{"formula": "KFeF₆", "sg": "R3̄m", "xc": "r²SCAN+rVV10", "heat of formation [eV per atom]": -2.42}
{"formula": "RuGa₂", "sg": "Fddd", "xc": "DFT-LDA", "heat of formation [eV per atom]": -0.45, "expt.": "formation enthalpy -123 kJ/mol (powder, high-temperature direct synthesis calorimetry)"}
{"formula": "HfTiPtSe₆", "sg": "P3m1", "xc": "optB88-vdW", "remark": "doubtful: it includes the strain energy of another functional's geometry", "heat of formation [eV per atom]": -0.96}
{"formula": "Ge₄S₇O", "sg": "Cm", "xc": "BEEF-vdW", "heat of formation [eV per atom]": -0.33}
{"formula": "Sr₂ZnGa₃", "sg": "Cm", "xc": "DFT (PBEsol)", "heat of formation [eV per atom]": -0.46}
{"formula": "CaInAlGe₂", "sg": "P3m1", "xc": "DFT (r2SCAN)", "heat of formation [eV per atom]": -0.39}
{"formula": "Ir₂NiGa", "sg": "P4/mmm", "xc": "DFT (PBEsol)", "heat of formation [eV per atom]": -0.18}
{"formula": "K2PtC2", "sg": "P-3m1", "xc": "hybrid DFT (HSE06)", "heat of formation [eV per atom]": -0.16}
{"formula": "HfZr₂VN₄", "sg": "P3m1", "xc": "DFT (r2SCAN)", "heat of formation [eV per atom]": -1.59}
{"formula": "TiNbGe", "sg": "P4/nmm", "xc": "hybrid DFT (HSE06)", "remark": "doubtful: it includes the strain energy of another functional's geometry", "heat of formation [eV per atom]": -0.58}
{"formula": "ZrSn3S3Se5", "sg": "P3m1", "xc": "rVV10", "heat of formation [eV per atom]": -0.64}
{"formula": "ordered SnS₁.₅Te₀.₂₅Se₀.₂₅", "sg": "P1", "xc": "rVV10", "heat of formation [eV per atom]": -0.39}
{"formula": "SrLaAgAl", "sg": "F4̄3m", "xc": "hybrid DFT (HSE06)", "heat of formation [eV per atom]": -0.25}
{"formula": "InGa₂As₃", "sg": "Pmm2", "xc": "DFT (r2SCAN)", "heat of formation [eV per atom]": -0.41}
{"formula": "Sr₂Y", "sg": "I4/mmm", "xc": "MACE-MPA-0 (machine-learned potential)", "heat of formation [eV per atom]": 0.18}
{"formula": "V₅Au", "sg": "Cmmm", "xc": "SevenNet-l3i5 (machine-learned potential)", "heat of formation [eV per atom]": 0.02}
{"formula": "Pd9Ag2Au", "sg": "P-3m1", "xc": "PET-OMat-S (machine-learned potential)", "heat of formation [eV per atom]": -0.05}
{"formula": "ordered K₀.₅Na₀.₅CuSe", "sg": "P3̄m1", "xc": "PET-OMAD-S+D3(BJ) (machine-learned potential)", "heat of formation [eV per atom]": -0.62}
{"formula": "Mg₂RuGa₃", "sg": "R3̄m", "xc": "hybrid DFT (HSE06)", "remark": "doubtful: it includes the strain energy of another functional's geometry", "heat of formation [eV per atom]": -0.36}
{"formula": "ordered Sc₀.₅Al₀.₅N", "sg": "P4mm", "xc": "hybrid DFT (HSE06)", "heat of formation [eV per atom]": -1.59}
{"formula": "ScZr₄Cd", "sg": "Cmmm", "xc": "DFT (r2SCAN)", "remark": "doubtful: it relaxed to a cell whose proportions differ from the given one's by over 8%", "heat of formation [eV per atom]": -0.06}
{"formula": "NaCdBi", "sg": "F-43m", "xc": "DFT (PBEsol)", "heat of formation [eV per atom]": -0.20}
{"formula": "Ta2Zr3", "sg": "Fmmm", "xc": "MACE-MPA-0 (machine-learned potential)", "heat of formation [eV per atom]": 0.10}
{"formula": "HfZrCO", "sg": "P4/mmm", "xc": "DFT (r2SCAN)", "heat of formation [eV per atom]": -1.86}
{"formula": "CaAuNiGe2", "sg": "I-4m2", "xc": "hybrid DFT (HSE06)", "heat of formation [eV per atom]": -0.42}
{"formula": "Ru₂W₂CN", "sg": "I4̄m2", "xc": "DFT (r2SCAN)", "heat of formation [eV per atom]": 0.21}
{"formula": "BaCdIn₃", "sg": "I4mm", "xc": "hybrid DFT (HSE06)", "heat of formation [eV per atom]": -0.44}
{"formula": "TaAu", "sg": "Pm-3m", "case": "1 + 1 superlattice", "xc": "hybrid DFT (HSE06)", "remark": "doubtful: it includes the strain energy of another functional's geometry", "heat of formation [eV per atom]": 0.22}
{"formula": "Fe₃NiCo₂", "sg": "Cmmm", "xc": "DFT (PBEsol)", "heat of formation [eV per atom]": 0.02}
{"formula": "Zn₂CuAl", "sg": "Cmmm", "xc": "DFT (PBEsol)", "heat of formation [eV per atom]": -0.02}
{"formula": "Nb₃VSe₁₀", "sg": "P1", "xc": "DFT (PBEsol)", "heat of formation [eV per atom]": -0.50}
{"formula": "Cd₃Be₂SSe₄", "sg": "R3m", "xc": "r²SCAN+rVV10+SOC", "heat of formation [eV per atom]": -0.73}